Calculated properties

MoW2Sn6 [C222]
functional: DFT-LDA
E_form: 0.31 eV/atom

Sr2ZnMoO6 [I4/m], neutral Sr vacancy, 30-atom cell
functional: r2SCAN meta-GGA
remark: doubtful
calculated largest energy gap near the Fermi level: 2.347 eV
measured: undoped Sr2ZnMoO6 (I4/m): band gap 2.7 eV (powder, diffuse reflectance)

CdZnW2O8 [P2], neutral W vacancy (4-fold site), 24-atom cell, from the pure elements
functional: GGA-PBEsol
formation energy: 11.66 eV

GeSi3C [Cm], (010) surface, 7.1 Å film
functional: GGA-PBE
remark: doubtful: the gap is so narrow that the bands may be crossed or inverted
calculated electronic band gap: 0.09 eV

Pt2AuAg [C2/m]
functional: PET-OMAD-S (machine-learned potential)
remark: without LO-TO splitting
highest optical phonon frequency at Γ: 195 1/cm

ScAlN2(11-20) surface [R-3m], slab thickness = 9.1 Å
functional: DFT-LDA
IP: 4.04 eV

GaAlP2 [Pmn2_1], neutral aluminum-site vacancy, 32-site supercell, all Δμ = 0 relative to the elemental phases
functional: PET-OMat-S (machine-learned potential)
formation energy: 5.00 eV

RbKZn2F6 [Fm-3m]
functional: r2SCAN+D3(BJ)
volume per atom: 13.4 Å^3/atom

In5P4Sb [R3m], (11-20) surface, 4.2 Å film
functional: PET-OMat-S+D3(BJ) (machine-learned potential)
E_surf: 0.59 J/m^2

YNbB4 [Pmmm], neutral Y-on-Nb antisite, 24-atom cell
functional: GGA-PBE
electronic density of states near the Fermi level (within about 0.4 eV): 0.162 states/eV per atom

orthorhombic NaO4Cl(001) surface, slab thickness = 14.2 Å
functional: PET-OMat-S (machine-learned potential)
E_surf: 0.12 J/m^2

Cd3HgTe4(010) surface [Cm], slab thickness = 11.5 Å
functional: PET-OMat-S (machine-learned potential)
E_surf: 0.14 J/m^2

Zn3SeTe2(11-20) surface [P3m1], slab thickness = 4.3 Å
functional: HSE06@PBE
electron affinity: 2.82 eV

CdZnTe2 [R3m], antimony atom occupying a zinc lattice site, 1 of 7 replaced
functional: DFT-LDA
remark: doubtful: it includes the strain energy of another functional's geometry
substitution energy E_sub: 2.32 eV

anti-CdCl2-type caesium oxide(11-20) surface [R-3m], slab thickness = 10.3 Å
functional: optB88-vdW
IP: 2.53 eV

TiSnTe2Se2, sheet
functional: GGA-PBE
remark: doubtful: the cell's symmetry or starting geometry may have kept it from a lower structure
electronic density of states near the Fermi level (within about 0.4 eV): 0.379 states/eV per atom

Fe3Co2Ni [P4/mmm], neutral cobalt antisite on the nickel site, 24-site supercell, all Δμ = 0 relative to the elemental phases
functional: r2SCAN meta-GGA
remark: doubtful: it includes the strain energy of another functional's geometry
formation energy: -0.47 eV

Co2RhIr [Pmm2]
functional: RPBE
remark: doubtful: it includes the strain energy of another functional's geometry
E_form: 0.04 eV/atom

YSc2InN4(100) surface [I4/mmm], slab thickness = 9.3 Å
functional: GGA-PBEsol
E_surf: 1.02 J/m^2

CoPtNi(11-20) surface [P3m1], slab thickness = 3.9 Å
functional: CHGNet 0.3.0 (machine-learned potential)
E_surf: 1.62 J/m^2

Ga5P4Sb [Imm2]
functional: MACE-MPA-0 (machine-learned potential)
remark: without LO-TO splitting
highest optical phonon frequency at Γ: 353 1/cm

WMoSi4(100) surface [C2/m], slab thickness = 15.6 Å
functional: GGA-PBEsol
workfunction: 4.52 eV

GeSiN2O(100) surface [P2_1], slab thickness = 19.3 Å
functional: PBE0@PBE
calculated electronic band gap: 5.17 eV

BiSbSeTe2, neutral tellurium-site vacancy (site 4 of 4) in a sheet, 20 atoms/cell
functional: GGA-PBEsol
remark: doubtful
electron affinity: 4.46 eV

cesium hexafluoroantimonate (CsSbF6) [R-3], (11-20) facet, slab thickness = 11.3 Å
functional: r2SCAN+D3(BJ)
IP: 9.98 eV

beta-Ag2Te [P21/c], (001) surface, 11.6 Å film
functional: r2SCAN+D3(BJ)
IP: 4.24 eV

Mg2ZnO3 [P-3m1], In substituting for Mg (site 3 of 3), 1 in 16
functional: GGA-PBEsol
calculated largest energy gap near the Fermi level: 2.284 eV
calculated energy of the lowest unoccupied state relative to the highest occupied state: 0.000 eV

beta-diniobium nitride [P-31m]
functional: GGA-PBE
electronic density of states near the Fermi level (within about 0.4 eV): 0.411 states/eV per atom

PdNiGe2 [Pmn2_1]
functional: PET-OMat-S (machine-learned potential)
volume per atom: 15.2 Å^3/atom

GeSi5 [P-1], antimony atom occupying a germanium lattice site, 1 of 4 replaced
functional: GGA-PBEsol
remark: doubtful
substitution energy E_sub: 0.78 eV

Ca2OsH6 [Fm-3m]
functional: GGA-PBEsol
remark: doubtful
hole effective mass mh* harmonically averaged over directions: 7.085 m_e

AuIn2, (111) thin film, with a thickness of about 11 Å
functional: r2SCAN meta-GGA
calculated electronic band gap: 0.00 eV